Simulation summary

| Compound | Space group | System | measured | Theory | Remark | Result |
|---|---|---|---|---|---|---|
| WSbBi | Pmn21 | - | - | GGA-PBEsol | - | electronic density of states near the Fermi level (within about 0.2 eV) 0.527 states/eV per atom |
| C15 CaPd2 | - | in the EuPd2 lattice | - | GGA-PBEsol | - | electronic density of states near the Fermi level (within about 0.2 eV) 0.572 states/eV per atom |
| Y2AuCuSb4 | P-4m2 | (001) plane strained biaxially by +3% | - | PET-MAD-S 1.6 (machine-learned potential) | - | elastic strain energy 11.24 meV/atom; average in-plane normal stress (+ tensile, − compressive) 2.642 GPa |
| InAl5N5As | P3m1 | - | - | GGA-PBEsol | - | bulk elastic modulus 138 GPa |
| ZnGeN2 | P-6m2 | - | - | vdW-DF-cx | - | electronic density of states near the Fermi level (within about 0.2 eV) 0.365 states/eV per atom; mean carrier speed at the Fermi energy 3.265 10⁵ m/s |
| zincblende SiGe | - | - | - | GW (G0W0 from PBEsol) | - | calculated Eg (direct) 2.554 eV |
| SrHg | Pm-3m | - | a = 3.953 Å (Guinier powder X-ray diffraction) | GGA-PBE | - | density 7.370 g/cm3; avg. NN distance rNN 3.481 Å; lattice parameter along the a axis 4.019 Å; mean Sr-site bond distance (CN = 8) 3.481 Å |
| SrPbCl4 | R-3m | +4.5% axial strain in the [11-20] direction | - | HSE06@PBE | - | calculated Eg 5.35 eV |
| BaCaTi2O6 | P4/mmm | - | - | GGA-PBEsol | - | calculated Eg 1.82 eV |
| Li13Sn5 | P-3m1 | -0.8% axial strain in the [1-100] direction | unstrained Li13Sn5 (P-3m1): a = 4.7, c = 17.12 Å (diffraction), density = 3.46 g/cm³ | r²SCAN | - | lattice parameter along the a axis 4.661 Å; cell length c 17.03 Å; density 3.525 g/cm3; avg. NN distance rNN 2.796 Å; distance from lithium to the closest atom in its first coordination shell 2.763 Å; maximum first-shell Li–neighbour separation r_max 3.396 Å |
| chalcopyrite CuGaSe2 | - | under 4 GPa pressure | CuGaSe2 (I-42d) at ambient pressure: highest zone-centre phonon = 257 cm⁻¹ (polarised infrared reflectivity) | GGA-PBE | without LO-TO splitting | ω_max(Γ) 252 cm^-1 |
| CoPt2Ni | Pmmm | (100) plane strained biaxially by -1.5% | - | GGA-PBEsol | - | lattice parameter along the a axis 2.697 Å; b-axis length 3.566 Å; cell length c 5.256 Å; density 16.68 g/cm3; avg. NN distance rNN 2.593 Å; distance from nickel to the closest atom in its first coordination shell 2.594 Å |
| Co3Pd | P-6m2 | - | - | r²SCAN | - | electronic density of states near the Fermi level (within about 0.2 eV) 0.799 states/eV per atom; mean carrier speed at the Fermi energy 3.536 10⁵ m/s; near-EF spin polarization -65.70 %; maximum spin magnetic moment on a single atom 2.011 μ_B |
| MoSn2 | P6222 | - | - | GGA-PBEsol | - | calculated Eg (direct) 0.337 eV |
| geikielite (MgTiO3) | R-3 | - | volume = 10.26 Å³/atom (diffraction) | PET-MAD-S 1.6 (machine-learned potential) | - | volume per atom 10.2 Å³/atom |
| Pb2SSe | R-3m | +3% biaxial strain in the (11-20) plane, other dimensions held | - | PET-OMAD-S (machine-learned potential) | without LO-TO splitting | ω_max(Γ) 170 cm^-1 |
| Pd3Ni4 | R-3m | without spin polarization | - | GGA-PBE | - | E − E(FM start) 64.56 meV per Ni atom |
| In4PAs2Sb | Pm | - | - | r²SCAN | doubtful: it includes the strain energy of another functional's geometry | relative energy E_rel (reference: Pmm2 ordering) 4.396 meV/atom |
| zincblende CdTe | F-43m | in the HgTe lattice | unstrained CdTe (zincblende, F-43m): electron mass = 0.1 m_e | AM05 | - | CBM effective mass 0.06 m_e |
| Pb2InNbO6 | P4/mmm | - | - | GGA-PBE | - | CBM effective mass 0.43 m_e |
| beta-Si3N4 | - | - | static permittivity = 7.9 (ceramic, hot-pressed, at 10 GHz) | GGA-PBEsol | - | total (electronic + ionic) dielectric constant 8.2 |
| Na4H3F | Pm-3m | -0.5% axial strain in the [110] direction | - | HSE06@PBE | - | calculated Eg (direct) 5.904 eV |
| Ni6GaSi | P4/mmm | uniaxial ε_[110] = +2%, ε⊥ = 0 | - | LDA | - | electronic density of states near the Fermi level (within about 0.2 eV) 0.942 states/eV per atom; elastic strain energy 4.694 meV/atom; uniaxial stress (tension positive) 7.225 GPa |
| Cs3TaO8 | I-42m | - | - | GGA-PBE | - | calculated Eg (direct) 3.453 eV |